Calculations on trigonal SnMo3S5Se3 (P3m1, trigonal) with HSE06@PBE yield a calculated electronic band gap of 0.61 eV. With LDA, we obtain for monoclinic W5S6Se4 (Cm, monoclinic) (biaxially strained by -2.4% in the (001) plane) a calculated electronic band gap of 0.89 eV. Calculations on rhombohedral Ta2Si4C5 (R-3m, rhombohedral) (under an applied pressure of 4.5 GPa) with rVV10 yield a calculated electronic band gap of 0.00 eV. With PBE, we obtain for Ga3AlP4 (Pmm2) (-3% uniaxial strain along [001], other dimensions held) a calculated electronic band gap of 1.37 eV. With PBEsol, we obtain for rhombohedral GaBPAs (R3m, rhombohedral) a calculated electronic band gap of 0.00 eV. Calculations on CoCuIn (P3m1) (-1% biaxial strain in the (0001) plane) with LDA yield a calculated electronic band gap of 0.00 eV. With PBE0@PBE, we obtain for monoclinic Ge8S3Se4Te (Pm, monoclinic) (sheared by +4.5% between the [001] and [010] axes) a calculated electronic band gap of 1.65 eV. With HSE06@PBE, we obtain for trigonal Zn2CdS2Se (P3m1, trigonal) (biaxially strained by +1.2% in the (0001) plane) a calculated electronic band gap of 1.66 eV. With HSE06+SOC, we obtain for InGaPAs (Pmm2) a calculated electronic band gap of 1.10 eV. Calculations on tetragonal Sn3SrBa2O9 (P4/mmm, tetragonal) with HSE06 yield a calculated electronic band gap of 2.26 eV. With LDA, we obtain for cubic InBTeF4 (F-43m, cubic) a calculated electronic band gap of 0.00 eV. With revPBE, we obtain for D022-ordered CrNi3 (remark: not the ground state) a calculated electronic band gap of 0.00 eV. Calculations on tetragonal Pb2SnCGe2 (I-4m2, tetragonal) with LDA yield a calculated electronic band gap of 0.00 eV. Calculations on trigonal Sn2GeSeTe2 (P-3m1, trigonal) (biaxially strained by -1% in the (10-10) plane) with PBE yield a calculated electronic band gap of 0.00 eV. With GW (G₀W₀@PBE), we obtain for rhombohedral TaBiPb2O6 (R-3, rhombohedral) a calculated electronic band gap of 2.23 eV. Calculations on β-CuCl ([1-100] axis strained uniaxially by -0.8%) with r²SCANh yield a calculated electronic band gap of 1.87 eV. In experiments on unstrained CuCl (γ), the band gap is 3.4 eV (direct). Calculations on Hf2CuAl3 (Cm) (-2% biaxial strain in the (001) plane) with PBE yield a calculated electronic band gap of 0.00 eV. With PBEsol, we obtain for orthorhombic SnSiGe2 (Pmm2, orthorhombic) (biaxially strained by -1% in the (010) plane) a calculated electronic band gap of 0.00 eV. With HSE06, we obtain for monoclinic RuOsAs4 (P2/m, monoclinic) ([001] axis strained uniaxially by +0.75%) (remark: doubtful: the step to a band edge, which was taken from another method's bands, may not hold here) a calculated electronic band gap of 1.20 eV. With HSE06@PBE, we obtain for α-Al2O3 (R-3c) (at 15 GPa) a calculated electronic band gap of 8.70 eV. In the lab, Al2O3 (sapphire, R-3c) at ambient pressure shows a band gap of 9.0 eV (300 K). With PBE, we obtain for trigonal NaPSeTe (P3m1, trigonal) (under an applied pressure of 1.5 GPa) (remark: doubtful: the gap is so narrow that the bands may be crossed or inverted) a calculated electronic band gap of 0.14 eV. With rVV10, we obtain for tetragonal Ge2Sn (I-4m2, tetragonal) a calculated electronic band gap of 0.00 eV. With GLLB-SC, we obtain for rock-salt AlN (biaxially strained by -1.6% in the (111) plane) a calculated electronic band gap of 7.86 eV. In the lab, unstrained AlN (hexagonal, P63mc) shows a band gap of 6.28 eV (0 K). Calculations on WMoS4 (P-6m2) (-2% biaxial strain in the (0001) plane) with GW (G₀W₀@PBE) yield a calculated electronic band gap of 1.32 eV. In the lab, unstrained WMoS4 (alloy, P63/mmc) shows a band gap of 1.4 eV (photoluminescence at ambient conditions).